{"compound": "rutile VO2", "space_group": "P42/mnm", "experiment": "volume 9.77 Å³/atom (diffraction)", "method": "CHGNet 0.3.0 (machine-learned potential)", "remark": "doubtful: it relaxed to a cell whose proportions differ from the given one's by over 8%", "volume [Å³ per atom]": 10}
{"compound": "HfGeTa2O8", "space_group": "Pmm2", "method": "rVV10", "volume [Å³ per atom]": 12}